Simulation summary

CdP2 (Pna21, No. 33) was studied in PET-OMAD-S (machine-learned potential), where its mean atomic volume equals 22.8 Å³/atom. As measured, CdP2 (Pna21) has a volume of 23.07 Å³/atom (diffraction).
Within PBEsol, ordered RbSnP0.5Sb0.5 (P3m1, No. 156) is found to have a m_h* (harmonic average over directions) of 0.248 mₑ, a Voigt–Reuss–Hill shear modulus of 15.30 GPa, an E_VRH of 38.38 GPa, an elastic constant C11 of 48.74 GPa and an elastic constant C12 of 17.77 GPa.
Within PET-OMat-S (machine-learned potential), BaCa2SeO6 (R-3, No. 148) (+2% isotropic strain within the (0001) plane) is found to have a mean atomic volume of 15.3 Å³/atom.
Within vdW-DF-cx, W3S8O (Cmmm, No. 65) is found to have a mean atomic volume of 26.1 Å³/atom.
Within HSE06, ordered BeSn0.5Ge0.5P2 (I-4, No. 82) (-1% isotropic strain within the (001) plane) (remark: without LO-TO splitting) is found to have a highest Γ-point phonon frequency of 621 1/cm.
Within SOGGA, Sr2PdPtP2 (Pc) is found to have a density of states within about 0.4 eV of the Fermi energy of 0.423 states/eV per atom.
TiNb3C2P2 (P3m1) was studied in PBEsol, where its elastic constant C33 equals 405.9 GPa, its elastic constant C44 equals 209.8 GPa, its ν_H equals 0.230, its longitudinal sound speed in the polycrystalline material equals 8.149 km/s, its polycrystalline transverse sound velocity equals 4.826 km/s and its θ_D^el equals 676.1 K.
In6P3As2Sb (Pmm2, No. 25) was studied in HSE06, where its theoretical electronic band gap equals 0.56 eV.